crystal, symmetry, case, method, remark, result, experiment
SnGe3Si2N8, Pm, +2.4% uniaxial strain along [100], MACE-MPA-0 (machine-learned potential), -, volume 12.8 Å³ per atom, -
ZrSi5N8, F-43m, -, GFN1-xTB (tight binding), -, volume 9.6 Å³ per atom, -
BaPb3, R-3m, -, PET-OMAD-S (machine-learned potential), -, volume 32.7 Å³ per atom, -
nickel disilicide, I4/mmm, -, PBEsol, -, volume 12.6 Å³ per atom, NiSi2 (Fm-3m): volume = 13.17 Å³/atom (diffraction)
Au10CdSn, C2, -, PBE, -, volume 18.8 Å³ per atom, -
β-tin silicon, I4_1/amd, -, GFN1-xTB (tight binding), -, density of states within about 0.2 eV of the Fermi level 0.537 states/eV per atom; mean Fermi velocity 8.022 10⁵ m/s; shear modulus (Hill average) 67.71 GPa; Young's modulus (Hill average) 170.9 GPa; energy relative to the R-3 structure 219.3 meV/atom, "Si (Fd-3m): shear modulus = 66.2 GPa, Young's modulus = 169 GPa (along cantilever length)"
Zr2CN, P4/mmm, +2.25% uniaxial strain along [100], PBEsol, without LO-TO splitting, top optical phonon 530 cm⁻¹, -
ordered Si0.625Ge0.375, P-43m, -, PBEsol, -, volume 20.9 Å³ per atom, -
zinc blende silicon carbide, -, -, PBE, -, calculated smallest direct gap 4.530 eV, "smallest direct gap = 5.8 eV (3C, X5v-X1c critical point transition, assigned with band calculation, reflectivity)"
Nb2Cr2CN, P4mm, -1.5% uniaxial strain along [100], PET-OMAD-S (machine-learned potential), -, volume 11.1 Å³ per atom, -
lanthanum disilicide, P6/mmm, -, PBE, -, energy of formation -0.63 eV per atom, LaSi2 (I41/amd): formation enthalpy = -44.4 kcal/mol (298 K)
HfGeSi4P8, I-4, -, PBEsol, -, density of states within about 0.4 eV of the Fermi level 0.256 states/eV per atom, -
AgCuAl2, P4mm, +1.5% uniaxial strain along [100], PBEsol, -, volume 14.9 Å³ per atom, -
CuPt-ordered GaAlAs2, R3m, -1.5% uniaxial strain along [0001], PET-OMat-S+D3(BJ) (machine-learned potential), -, "energy relative to the unstrained cell 2.047 meV/atom; uniaxial stress, positive in tension -1.877 GPa", -
Sr2HfZrO6, P4/mbm, +2.4% biaxial strain in the (001) plane, HSE06@PBE, -, calculated band gap 5.52 eV, -
LaTi3Si4, Pm, -3.6% biaxial strain in the (010) plane, LDA, -, volume 16.2 Å³ per atom, -
titanium disulfide, I-42d, -, PBEsol, -, volume 24.2 Å³ per atom, TiS2 (C2/m): volume = 39.12 Å³/atom (diffraction)
MgHfO3, I4/mcm, -, PW91, -, calculated band gap 2.07 eV, -
MoRuSe2Te2, P2/m, at 4 GPa, LAK, -, density of states within about 0.2 eV of the Fermi level 0.349 states/eV per atom, -
In3GaSbAs3, Pm, -, LDA, -, energy of formation -0.16 eV per atom, -
MnFeGe2O6, C2/c, -, PBE+U, -, energy of formation -2.02 eV per atom, -
Mn3Cr4O6F6, I-43m, -, PBE+U, -, energy of formation -2.22 eV per atom, -
Tl4GaAlSb6, Pm, -, PET-OMat-S (machine-learned potential), -, shear modulus (Hill average) 15.99 GPa; Young's modulus (Hill average) 41.64 GPa; Poisson's ratio (Hill average) 0.302; longitudinal speed of sound in a polycrystal 2.982 km/s; transverse speed of sound in a polycrystal 1.587 km/s; elastic Debye temperature 160.1 K, -
AuCu3-type ScPd3, -, -, PBEsol, -, bulk modulus 169 GPa, -
copper aluminum ditelluride, P3m1, -, PET-OMAD-S (machine-learned potential), -, lowest optical phonon at the zone centre (negative if imaginary) 35.28 cm⁻¹, -
cesium hexafluorosilicate, Fm-3m, on the lattice of Rb2SiF6, PBE, -, mean electronic relative permittivity 2.126; long-wavelength refractive index (mean over directions) 1.458; birefringence (extraordinary less ordinary index) 0.000, "unstrained Cs2SiF6 (cubic, Fm-3m): refractive index = 1.391 (at 589 nm)"
lanthanum monogermanide, Cmcm, -, PBE, -, density of states within about 0.4 eV of the Fermi level 0.869 states/eV per atom, -
delafossite copper indium oxide, -, -, PBE, -, calculated band gap 0.25 eV, -
ordered W0.5Mo0.5S2, -, "sheet, +0.75% uniaxial strain in its plane, at right angles to a shortest lattice vector", HSE06@PBE, -, calculated smallest direct gap 2.368 eV, -
arsenic, -, sheet, PBE, -, electron affinity 3.82 eV, -
NdMnGa4, Cmcm, -, PBE, -, lattice constant a 4.252 Å; lattice constant b 16.36 Å; lattice constant c 6.486 Å, -
ordered InP0.5Sb0.5, P-4m2, -, SevenNet-0 (machine-learned potential), without LO-TO splitting, top optical phonon 260 cm⁻¹, -